First-principles data

Task: estimate the DFT-r2SCAN result for TaFe2P2 (P-3m1).
Answer: volume 13 Å³/atom

Task: estimate the DFT-r2SCAN result for CuNb2Sb3 (P-4m2).
Answer: volume 20 Å³/atom

Task: estimate the DFT-r2SCAN result for L11 PtCu (under biaxial strain of -0.8% in the (10-10) plane).
Answer: volume 14 Å³/atom

Q: What does rev-vdW-DF2 give for GeWS2Se2 (P-3m1)?
A: The volume is 20 Å³/atom.

Task: estimate the DFT (LDA) result for NiCuAl2 (Imm2).
Answer: volume 12 Å³/atom

Task: estimate the SevenNet-l3i5 (machine-learned potential) result for Ti3Pt2NiSi3 (Cc).
Answer: volume 16 Å³/atom

Q: What does DFT-PBEsol give for Pt7In3 (C2/m) (+0.8% strain applied along the [010] axis)?
A: The volume is 16 Å³/atom.

Q: What does DFT-HSE06 give for Na2HgSnS2Te2 (Fmm2) (+0.5% uniaxial strain along [001])?
A: The volume is 33 Å³/atom.

Q: What does PET-MAD-S 1.6 (machine-learned potential) give for Zr3Co2Cu3 (P-62m) (-2.25% strain applied along the [0001] axis)?
A: The volume is 15 Å³/atom.

When Ba2BiSbO6 (C2/m) is measured, the volume is 15.54 Å³/atom (diffraction).
Q: What does LAK give for Ba2BiSbO6 (C2/m)?
A: The volume is 16 Å³/atom.

Q: What does DFT-PBEsol give for Ta5VCo10 (Immm) (+1.5% biaxial strain in the (001) plane)?
A: The volume is 13 Å³/atom.

Q: What does r2SCAN+rVV10 give for PdGa2F8 (C2/m) (at 4 GPa)?
A: The volume is 11 Å³/atom.

Task: estimate the DFT-r2SCAN result for Pd2Cu7Sn3 (Imm2).
Answer: volume 14 Å³/atom

Task: estimate the DFT-r2SCAN result for BaAu2Al2 (I4/mmm) (at 0.5 GPa).
Answer: volume 23 Å³/atom

Task: estimate the rVV10 result for BiInSe3 (R3m).
Answer: volume 28 Å³/atom

When unstrained CuInTe2 (I-42d) is measured, the volume is 29.33 Å³/atom (diffraction).
Task: estimate the PET-OMAD-S (machine-learned potential) result for CuInTe2 (Pmn21) (under biaxial strain of +3% in the (001) plane).
Answer: volume 30 Å³/atom

Task: estimate the EAM (force field) result for ZrCo5 (F-43m) (-3.6% uniaxial strain along [111]).
Answer: volume 12 Å³/atom

Task: estimate the DFT-r2SCAN result for Hg2Zn3S5 (R3m) (-2% uniaxial strain along [1-100]).
Answer: volume 22 Å³/atom

Q: What does SevenNet-l3i5 (machine-learned potential) give for In2PdAu3Sn3 (P3m1)?
A: The volume is 24 Å³/atom.

In the lab, Li2SrNb2O7 (I4/mmm) shows a volume of 11.76 Å³/atom (diffraction).
Q: What does PET-MAD-S 1.6 (machine-learned potential) give for Li2SrNb2O7 (I4/mmm)?
A: The volume is 12 Å³/atom.

Task: estimate the BEEF-vdW result for Ti3Co4 (I4/mmm).
Answer: volume 13 Å³/atom

Q: What does MACE-MPA-0 (machine-learned potential) give for beta-Al2TiO5 (Cmcm) (+1% strain applied along the [001] axis)?
A: The volume is 11 Å³/atom.

Task: estimate the r2SCAN+D3(BJ) result for ZnY2Cu2 (P4/mbm).
Answer: volume 20 Å³/atom

Task: estimate the MACE-MPA-0 (machine-learned potential) result for NbCu2 (I4/mmm).
Answer: volume 14 Å³/atom

Experiment gives NiSe2 (Pa-3) a volume of 17.65 Å³/atom (diffraction).
Q: What does PET-OMat-S (machine-learned potential) give for NiSe2 (C2/m)?
A: The volume is 18 Å³/atom.

Task: estimate the rev-vdW-DF2 result for TiMo2NbTe8 (Pmm2).
Answer: volume 26 Å³/atom

Q: What does PET-OMat-S (machine-learned potential) give for Mn4Ni5 (I4/mmm) (remark: not the ground state)?
A: The volume is 11 Å³/atom.

Task: estimate the MS1 result for Sc4AsTe4 (C2/m).
Answer: volume 27 Å³/atom

Q: What does DFT-PBEsol give for LaLuO3 (Pm-3m)?
A: The volume is 15 Å³/atom.

Q: What does DFT-PBEsol give for Mn3Pd7 (C2/m) (spins alternating (010) planes)?
A: The volume is 14 Å³/atom.

Task: estimate the DFT-r2SCAN result for CsLiAgF6 (P-31c).
Answer: volume 18 Å³/atom

Task: estimate the HISS result for ZrRu5Si4 (P4/mmm).
Answer: volume 13 Å³/atom